Calculated properties

Nb₂BSe [P6₃/mmc, no. 194] by r²SCAN => volume 15.2 Å³/atom
PtCu₆ [R-3m, no. 166] by r²SCAN => volume 12.1 Å³/atom
Pt₃Bi₂S₂ [I2₁3, no. 199] by r²SCAN => volume 21.9 Å³/atom; vs measured: volume 21.25 Å³/atom (diffraction)
CuIrO2 [R-3m] by r2SCAN+U => volume 12.3 Å³/atom
HoB₁₂ [Fm-3m, no. 225] by r²SCAN => volume 8.0 Å³/atom
BaLaAlTiO₆ [F-43m, no. 216] by HSE => volume 11.7 Å³/atom
ordered In₀.₅Ga₁.₅O₃ [R3, no. 146] by r²SCAN => volume 10.4 Å³/atom
Cu₃Sn [P6₃/mmc, no. 194] by r2SCAN+rVV10 => volume 13.8 Å³/atom; vs measured: Cu3Sn (Cmcm): volume 14.27 Å³/atom (293 K, diffraction)